[HSE06] WMoNiAl (F-43m): V/N = 14.1 Å3/atom
[HISS] Pt (Fm-3m), +3% uniaxial strain along [001]: V/N = 15.1 Å3/atom [experiment: unstrained Pt (Fm-3m): volume = 15.09 Å³/atom (diffraction)]
[PBEsol] LaHfP2 (R-3m): V/N = 21.3 Å3/atom
[SevenNet-l3i5 (machine-learned potential)] Ti2FeIr2PdAl2 (P-4m2), +2% equibiaxial strain in (001): V/N = 14.3 Å3/atom
[MACE-MPA-0+D3(BJ) (machine-learned potential)] InGaSeTe (P3m1), -1.5% equibiaxial strain in (0001): V/N = 29.1 Å3/atom
[r²SCAN] InGaAlN3 (Cm): V/N = 12.3 Å3/atom
[r2SCAN+rVV10] Ag2HfBr4Cl2 (C2/m): V/N = 27.4 Å3/atom
[r²SCAN] Ag2GeTe3 (Imm2): V/N = 31.4 Å3/atom